First-principles data

According to PBE+D3(BJ), ZnTe (space group F-43m) has a theoretical widest gap near the Fermi level of 1.365 eV and a theoretical gap between filled and empty levels of 1.365 eV. When it is measured, the band gap is 2.39 eV (2 K).

According to HSE06@PBE, CuPt-ordered AlGaAs₂ has a theoretical widest gap near the Fermi level of 1.357 eV and a theoretical gap between filled and empty levels of 1.357 eV.

At the LDA level, AlScGaN₃ (space group I4mm, #107) shows a theoretical widest gap near the Fermi level of 0.661 eV and a theoretical gap between filled and empty levels of 0.661 eV.

At the r2SCAN level, a neutral Nb vacancy in Li2TaNbO6 (space group R3) (40-atom cell) shows a theoretical widest gap near the Fermi level of 1.868 eV and a theoretical gap between filled and empty levels of 0.000 eV.

According to HSE06, a neutral Sb vacancy in In2AlGaAs3Sb (space group Pm) (32-atom cell) has a theoretical widest gap near the Fermi level of 0.663 eV and a theoretical gap between filled and empty levels of 0.000 eV.

At the HSE06 level, a neutral Ga vacancy (site 5 of 5) in InGa₅N₆ (space group P3m1, #156) (36 atoms per supercell) (remark: doubtful) shows a theoretical widest gap near the Fermi level of 0.713 eV.

At the r2SCAN level, Ag₂AlGaS₄ (space group I-4, #82) shows a theoretical widest gap near the Fermi level of 2.028 eV and a theoretical gap between filled and empty levels of 2.028 eV.

At the r2SCAN+rVV10 level, Si substituting for Ga in In2GaAlN4 (space group Cm) (25% Si) shows a theoretical widest gap near the Fermi level of 1.146 eV and a theoretical gap between filled and empty levels of 0.000 eV.

At the HSE06@PBE level, a neutral Se vacancy (site 1 of 3) in InGa₃Se₃S (space group P3m1, #156) (32 atoms per supercell) shows a theoretical widest gap near the Fermi level of 1.113 eV and a theoretical gap between filled and empty levels of 1.113 eV.

At the LDA level, LaYAl₂O₆ (space group R32, #155) shows a theoretical widest gap near the Fermi level of 4.573 eV and a theoretical gap between filled and empty levels of 4.573 eV.

According to HSE06, Br substituting for S (site 1 of 3) in a sheet of Mo₃SeS₅ (20% Br-doped) has a theoretical widest gap near the Fermi level of 1.719 eV and a theoretical gap between filled and empty levels of 0.000 eV.

According to PBEsol+D3(BJ), a neutral Li interstitial defect in wurtzite aluminum nitride (space group P6₃mc, #186) (48 atoms per supercell) has a theoretical widest gap near the Fermi level of 4.200 eV and a theoretical gap between filled and empty levels of 0.000 eV. When undoped AlN (hexagonal, P63mc) is measured, the band gap is 6.28 eV (0 K).

At the PBEsol level, a neutral P-on-Cl antisite defect in a sheet of WPCl (36 atoms per supercell) (remark: doubtful) shows a theoretical widest gap near the Fermi level of 0.793 eV.

At the r2SCAN level, a neutral O vacancy (site 6 of 6) in MgZn5O6 (space group P3m1) (36-atom cell) shows a theoretical widest gap near the Fermi level of 0.858 eV and a theoretical gap between filled and empty levels of 0.858 eV.

According to PBEsol, Cu substituting for Cd in ZnCdGeSiO6 (space group R3) (1 in 4) has a theoretical widest gap near the Fermi level of 1.738 eV and a theoretical gap between filled and empty levels of 0.000 eV.

According to PBEsol, YSc₂InN₄ (space group I-4m2, #119) has a theoretical widest gap near the Fermi level of 0.665 eV and a theoretical gap between filled and empty levels of 0.665 eV.

At the LDA level, Sn₄S₅Se₃ (space group Cm, #8) shows a theoretical widest gap near the Fermi level of 0.396 eV and a theoretical gap between filled and empty levels of 0.396 eV. Measurements on SnS1.25Se0.75 (alloy, P-3m1) find an optical gap of 1.71 eV (300 K, piezoreflectance).

At the LDA level, Hg substituting for Sc in Ge₂Sc₂Te₅ (space group P-3m1, #164) (site fraction 1/8) shows a theoretical widest gap near the Fermi level of 0.326 eV and a theoretical gap between filled and empty levels of 0.000 eV.

At the PBE level, a neutral O vacancy (next to 1 Ga and 3 Zn) in IGZO (InGaZnO₄) (space group R3m, #160) (28 atoms per supercell) shows a theoretical widest gap near the Fermi level of 0.636 eV and a theoretical gap between filled and empty levels of 0.636 eV. Measurements on undoped InGaZnO4 (R-3m) find a band gap of 3.5 eV (single crystal).

At the PBEsol+U level, a neutral Au-on-Cu antisite in AuCuO (space group Cmme) (24-atom cell) shows a theoretical widest gap near the Fermi level of 0.251 eV and a theoretical gap between filled and empty levels of 0.251 eV.

At the r2SCAN+rVV10 level, a neutral Te vacancy (site 6 of 7) in W₄SeTe₇ (space group Pm, #6) (24 atoms per supercell) shows a theoretical widest gap near the Fermi level of 0.358 eV and a theoretical gap between filled and empty levels of 0.358 eV.

At the LDA level, a neutral C interstitial in ZnCdC2O6 (space group R-3) (40-atom cell) shows a theoretical widest gap near the Fermi level of 1.907 eV and a theoretical gap between filled and empty levels of 1.907 eV.

According to LAK, Ge₃Si (space group R-3m, #166) has a theoretical widest gap near the Fermi level of 0.902 eV and a theoretical gap between filled and empty levels of 0.902 eV.

At the PBE0 level, Al substituting for Si (site 2 of 4) in Si (space group I-43m) (1 in 46) shows a theoretical widest gap near the Fermi level of 1.386 eV, a theoretical gap between filled and empty levels of 0.881 eV, a net spin moment of the cell of 1 μB and a largest spin moment on one atom of 0.048 μB. When undoped Si (diamond, Fd-3m) is measured, the band gap is 1.14 eV (298 K).